First-principles data

Y₂C₂S (C2/m) was studied in r2SCAN+rVV10, where its volume equals 16.8 Å³ per atom.

Within r2SCAN+rVV10, Ca4BiBr5 (P2/m) is found to have a volume of 32.4 Å³ per atom.

defect stannite zinc thiogallate was studied in r2SCAN, where its volume equals 20.8 Å³ per atom.

La₃Cd₂C (P4₁32) was studied in r2SCAN, where its volume equals 25.9 Å³ per atom.

Rh₃S₄ (C2/m) was studied in r2SCAN, where its volume equals 16.3 Å³ per atom.

Within r2SCAN+D4, CdF₂·2H₂O (C2/m) is found to have a volume of 9.7 Å³ per atom.

Ba₂Mn₂SbAsF₂ (P4/nmm) was studied in r2SCAN, where its volume equals 23.3 Å³ per atom.

Within r2SCAN+rVV10, Rb₃KI₄ (Pm-3m) is found to have a volume of 47.4 Å³ per atom.

LiMgIrGe (F-43m) was studied in PBEsol, where its volume equals 14.2 Å³ per atom.

Within r2SCAN+rVV10, NbSbO₄ (Cc) is found to have a volume of 13.5 Å³ per atom. Experimentally, NbSbO4 (Pna21) has a volume of 13.47 Å³/atom (diffraction).

Within r2SCAN+rVV10, K₂Ge₃O₇ (P4₂/mnm) is found to have a volume of 15.4 Å³ per atom.

antimony oxybromide (SbOBr) (Pcca) was studied in r2SCAN, where its volume equals 23.5 Å³ per atom.

Within PBEsol, Mg₂VN₃ (Cc) is found to have a volume of 11.3 Å³ per atom.

Zr₂InC MAX phase (P6₃/mmc) was studied in PBE, where its volume equals 18.5 Å³ per atom.

Sr4Ni2Ge (P-3m1) was studied in r2SCAN, where its volume equals 34.1 Å³ per atom.

TlGeCl₃ (P2₁/m) was studied in r2SCAN+rVV10, where its volume equals 27.9 Å³ per atom.